DFT results

GGA-PBEsol predicts that Zr2AgC (P63/mmc) (+0.5% equibiaxial strain in (0001)) has an a-axis lattice constant of 3.275 angstrom, a unit-cell edge length c of 14.57 angstrom, a crystal density of 7.416 g cm⁻³, a ⟨d_NN⟩ of 2.467 angstrom, a minimum first-shell coordination distance d_min of C of 2.278 angstrom and a distance from carbon to the furthest atom in its first coordination sphere of 2.278 angstrom.
r²SCAN gives PbTeO3 (lead(II) tellurite) (P21/m) (+2% axial strain in the [010] direction) an a-axis lattice constant of 4.343 angstrom, a lattice constant b of 5.763 angstrom, a unit-cell edge length c of 7.128 angstrom, a crystal density of 7.155 g cm⁻³, a ⟨d_NN⟩ of 2.004 angstrom and a minimum first-shell coordination distance d_min of Pb of 2.486 angstrom. In the lab, unstrained PbTeO3 (cubic) shows a density of 7.39 g/cm³ (directly measured density).
GGA-PBEsol gives Pr2MgSnO6 (P4/mmm) (pressurized to 10 GPa) an a-axis lattice constant of 3.879 angstrom, a unit-cell edge length c of 7.793 angstrom, a crystal density of 7.375 g cm⁻³, a ⟨d_NN⟩ of 2.058 angstrom, a minimum first-shell coordination distance d_min of Pr of 2.564 angstrom and a distance from praseodymium to the furthest atom in its first coordination sphere of 2.947 angstrom.
GGA-PBEsol gives tetragonal BaO2 (I4/mmm) (+1.5% uniaxial strain along [110]) an a-axis lattice constant of 3.826 angstrom, a unit-cell edge length c of 6.803 angstrom, a crystal density of 5.647 g cm⁻³, a ⟨d_NN⟩ of 1.875 angstrom, a minimum first-shell coordination distance d_min of Ba of 2.660 angstrom and a distance from barium to the furthest atom in its first coordination sphere of 2.829 angstrom. When unstrained BaO2 (tetragonal CaC2 type, I4/mmm) is measured, a = 3.815, c = 6.851 Å (298 K). When unstrained BaO2 (tetragonal, I4/mmm) is measured, the density is 5.43 g/cm³.
r²SCAN predicts that KAg3Se2 (C2/m) (-1.5% equibiaxial strain in (010)) has an a-axis lattice constant of 16.29 angstrom, a lattice constant b of 4.418 angstrom, a unit-cell edge length c of 8.740 angstrom, a crystal density of 6.076 g cm⁻³, a ⟨d_NN⟩ of 2.739 angstrom and a minimum first-shell coordination distance d_min of Ag of 2.595 angstrom. Experiment gives KAg3Se2 (C2/m) a = 16.61, b = 4.384, c = 8.759 Å (crystal structure determination, on the paper's own axes).
PBE+U predicts that Fe2GeO5 (Cmc21) has an a-axis lattice constant of 14.27 angstrom, a lattice constant b of 4.956 angstrom and a unit-cell edge length c of 5.070 angstrom.
GGA-PBEsol predicts that AuGa3 (Amm2) (+1.5% equibiaxial strain in (001)) has an a-axis lattice constant of 6.073 angstrom, a lattice constant b of 2.908 angstrom, a unit-cell edge length c of 8.074 angstrom, a crystal density of 9.460 g cm⁻³, a ⟨d_NN⟩ of 2.670 angstrom and a minimum first-shell coordination distance d_min of Ga of 2.663 angstrom.
GGA-PBEsol gives Li8VO6 (R-3) (+2.25% equibiaxial strain in (0001)) an a-axis lattice constant of 5.432 angstrom, a unit-cell edge length c of 14.58 angstrom, a crystal density of 2.707 g cm⁻³, a ⟨d_NN⟩ of 1.935 angstrom, a minimum first-shell coordination distance d_min of Li of 1.901 angstrom and a distance from lithium to the furthest atom in its first coordination sphere of 2.476 angstrom.
PBE+D3(BJ) gives PdTeSe (P3m1) (+1.5% equibiaxial strain in (0001)) an a-axis lattice constant of 3.964 angstrom, a unit-cell edge length c of 4.784 angstrom, a crystal density of 7.984 g cm⁻³, a ⟨d_NN⟩ of 2.623 angstrom, a minimum first-shell coordination distance d_min of Pd of 2.598 angstrom and a distance from palladium to the furthest atom in its first coordination sphere of 2.672 angstrom.
GGA-PBEsol predicts that ordered AlAs0.5Sb0.5 (R3m) (-3% axial strain in the [0001] direction) has an a-axis lattice constant of 4.218 angstrom, a unit-cell edge length c of 19.95 angstrom, a crystal density of 4.061 g cm⁻³, a ⟨d_NN⟩ of 2.500 angstrom, a minimum first-shell coordination distance d_min of As of 2.435 angstrom and a distance from arsenic to the furthest atom in its first coordination sphere of 2.525 angstrom.
GGA-PBE gives ordered Zr0.5Ti0.5TaSi2 (Pmm2) (+0.75% axial strain in the [010] direction) an a-axis lattice constant of 3.621 angstrom, a lattice constant b of 7.687 angstrom, a unit-cell edge length c of 4.667 angstrom, a crystal density of 7.840 g cm⁻³, a ⟨d_NN⟩ of 2.640 angstrom and a minimum first-shell coordination distance d_min of Zr of 2.683 angstrom.
GGA-PBEsol predicts that Zn3PAs (Cmme) (pressurized to 16 GPa) has an a-axis lattice constant of 7.323 angstrom, a lattice constant b of 7.991 angstrom, a unit-cell edge length c of 5.506 angstrom, a crystal density of 6.227 g cm⁻³ and a ⟨d_NN⟩ of 2.323 angstrom.